DFT results

According to r2SCAN, ordered Cd₀.₇₅Hg₀.₂₅S (P-43m, No. 215) has a calculated max. energy gap near EF of 1.043 eV and a calculated energy gap between occupied and unoccupied states of 1.043 eV.
At the r2SCAN level, Zn substituting for B in LiBaBO3 (P21/c) (1 of 8 replaced) shows a calculated max. energy gap near EF of 4.580 eV and a calculated energy gap between occupied and unoccupied states of 0.355 eV.
At the HISS level, Ba₃SrTa₂O₉ (barium strontium tantalum oxide) (P-3m1, No. 164) shows a calculated max. energy gap near EF of 5.815 eV and a calculated energy gap between occupied and unoccupied states of 5.815 eV.
At the r²SCAN+rVV10 level, Vac_Pd⁰ (4-fold site) in PdAgO₂ (palladium silver oxide) (P2/m, No. 10) (24 atoms/cell) shows a calculated max. energy gap near EF of 0.374 eV and a calculated energy gap between occupied and unoccupied states of 0.000 eV.
At the HSE06 level, Te_Se (next to 3 Cd and 1 Zn) in Cd₂ZnSe₃ (cadmium zinc selenide) (P31m, No. 157) (substituted fraction x = 1/18) shows a calculated max. energy gap near EF of 1.597 eV and a calculated energy gap between occupied and unoccupied states of 1.597 eV. When undoped Cd2ZnSe3 (alloy, P63mc) is measured, the band gap is 1.99 eV (295 K, photoluminescence).
According to LDA, MgSnPAs (I2₁2₁2₁, No. 24) has a calculated max. energy gap near EF of 0.759 eV and a calculated energy gap between occupied and unoccupied states of 0.759 eV.
According to TASK, Mo_Ge in chalcopyrite MgGeAs₂ (substituted fraction x = 1/8) has a calculated max. energy gap near EF of 0.850 eV and a calculated energy gap between occupied and unoccupied states of 0.154 eV.
According to SCAN0, Bi_As (next to 4 Ga) in In₂Ga₂BAs₅ (I-4m2, No. 119) (substituted fraction x = 1/25) has a calculated max. energy gap near EF of 1.275 eV and a calculated energy gap between occupied and unoccupied states of 1.275 eV.
At the r2SCAN level, Zn substituting for Li (10-fold site) in Li4OBr2 (I4/mmm) (1 in 36) shows a calculated max. energy gap near EF of 3.585 eV and a calculated energy gap between occupied and unoccupied states of 0.446 eV.
At the M05 level, delafossite YCuO₂ (R-3m, No. 166) shows a calculated max. energy gap near EF of 5.081 eV and a calculated energy gap between occupied and unoccupied states of 5.081 eV. Measurements on YCuO2 (phase not stated) find an optical gap of 3.5 eV.
At the PBEsol level, As_O (site 1 of 5) in BaMgTe₂O₇ (Ama2, No. 40) (substituted fraction x = 1/28) (remark: doubtful) shows a calculated max. energy gap near EF of 1.052 eV.
According to r2SCAN, S_Cl in FrCdCl₃ (francium cadmium chloride) (P6₃/mmc, No. 194) (substituted fraction x = 1/18) has a calculated max. energy gap near EF of 2.664 eV and a calculated energy gap between occupied and unoccupied states of 1.091 eV.
At the GW (G0W0@r²SCAN) level, a neutral H interstitial in SrSnP2O8 (P-3) (36-atom cell) shows a calculated max. energy gap near EF of 2.979 eV and a calculated energy gap between occupied and unoccupied states of 2.430 eV. Experiment gives undoped SrSnP2O8 (phase not stated) an optical gap of 3.76 eV (UV absorption edge, UV-Vis absorption).
At the DD-r²SCANH level, Cl_N⁰ in VNCl₄ (P-1, No. 2) (36 atoms/cell) shows a calculated max. energy gap near EF of 3.439 eV, a calculated energy gap between occupied and unoccupied states of 3.439 eV, a total spin magnetic moment of the cell of 2 Bohr magnetons and a largest atomic spin magnetic moment of 1.807 Bohr magnetons.
According to HSE06, Cd₃SnTe₄ (cadmium tin telluride) (I-42m, No. 121) has a calculated max. energy gap near EF of 1.243 eV and a calculated energy gap between occupied and unoccupied states of 1.243 eV.
According to r²SCAN+SOC, InGa6As7 (Cm) has a calculated max. energy gap near EF of 0.380 eV and a calculated energy gap between occupied and unoccupied states of 0.380 eV.
At the DSH level, Mg4STe3 (Pmn21) shows a calculated max. energy gap near EF of 3.932 eV and a calculated energy gap between occupied and unoccupied states of 3.932 eV.
According to r2SCAN, Biᵢ⁰ in Cs₂NaBiCl₆ (cesium sodium bismuth chloride) (Fm-3m, No. 225) (30 atoms/cell) has a calculated max. energy gap near EF of 2.430 eV and a calculated energy gap between occupied and unoccupied states of 0.000 eV. In the lab, undoped Cs2NaBiCl6 (Fm-3m) shows an optical gap of 3.42 eV (UV-vis absorption).
At the mTASK level, Vac_P⁰ (site 1 of 4) in ordered AlP₀.₆₂₅Sb₀.₃₇₅ (Amm2, No. 38) (32 atoms/cell) shows a calculated max. energy gap near EF of 0.515 eV and a calculated energy gap between occupied and unoccupied states of 0.515 eV.
At the HSE06 level, Se_S (next to 6 Ca) in Ca₂MgS₃ (calcium magnesium sulfide) (P-3m1, No. 164) (substituted fraction x = 1/12) shows a calculated max. energy gap near EF of 3.535 eV and a calculated energy gap between occupied and unoccupied states of 3.535 eV.
According to HISS, Sn_Bi (site 2 of 2) in CaBi₂ZrO₆ (calcium bismuth zirconium oxide) (R3, No. 146) (substituted fraction x = 1/8) (remark: doubtful) has a calculated max. energy gap near EF of 1.968 eV.
At the HSE06 level, InGa₂P₂As (P3m1, No. 156) shows a calculated max. energy gap near EF of 1.462 eV and a calculated energy gap between occupied and unoccupied states of 1.462 eV.
At the HSE03 level, P_Cd⁰ in Li₄CdP₂ (lithium cadmium phosphide) (R-3m, No. 166) (28 atoms/cell) shows a calculated max. energy gap near EF of 0.439 eV, a calculated energy gap between occupied and unoccupied states of 0.439 eV, a total spin magnetic moment of the cell of 0.998 Bohr magnetons and a largest atomic spin magnetic moment of 0.162 Bohr magnetons.
According to vdW-DF-cx, Vac_Ag⁰ in YAgS₂ (yttrium silver sulfide) (C2/m, No. 12) (32 atoms/cell) has a calculated max. energy gap near EF of 2.054 eV and a calculated energy gap between occupied and unoccupied states of 0.000 eV.
At the BEEF-vdW level, Rb2AgCoCl6 (Fm-3m) shows a calculated max. energy gap near EF of 0.558 eV and a calculated energy gap between occupied and unoccupied states of 0.558 eV.
According to N12, a neutral K-on-In antisite (site 2 of 2) in CsKIn2I4 (P2/m) (32-atom cell) has a calculated max. energy gap near EF of 2.440 eV and a calculated energy gap between occupied and unoccupied states of 2.440 eV.
According to HSE06+D3(BJ), Si_In (next to 1 In and 3 Se) in In₂GaSe₃ (indium gallium selenide) (C2/m, No. 12) (substituted fraction x = 1/12) has a calculated max. energy gap near EF of 1.528 eV and a calculated energy gap between occupied and unoccupied states of 0.000 eV.
At the RS-DDH level, NaBTiO₄ (I-4, No. 82) shows a calculated max. energy gap near EF of 7.283 eV and a calculated energy gap between occupied and unoccupied states of 7.283 eV.
At the PBEsol level, Fr₂NaAlCl₆ (francium sodium aluminum chloride) (Fm-3m, No. 225) shows a calculated max. energy gap near EF of 4.013 eV and a calculated energy gap between occupied and unoccupied states of 4.013 eV.
According to HSE06, Se_S (site 2 of 2) in ScBi₃S₆ (scandium bismuth sulfide) (R-3, No. 148) (substituted fraction x = 1/24) has a calculated max. energy gap near EF of 2.556 eV and a calculated energy gap between occupied and unoccupied states of 2.556 eV.
According to DD-RSH-CAM, SrCuTeF (P4/nmm, No. 129) has a calculated max. energy gap near EF of 3.293 eV and a calculated energy gap between occupied and unoccupied states of 3.293 eV.
According to r2SCAN, Ag_Nb in Mg₃Nb₆O₁₁ (magnesium niobium oxide) (P-3m1, No. 164) (substituted fraction x = 1/12) has a calculated max. energy gap near EF of 0.208 eV and a calculated energy gap between occupied and unoccupied states of 0.208 eV.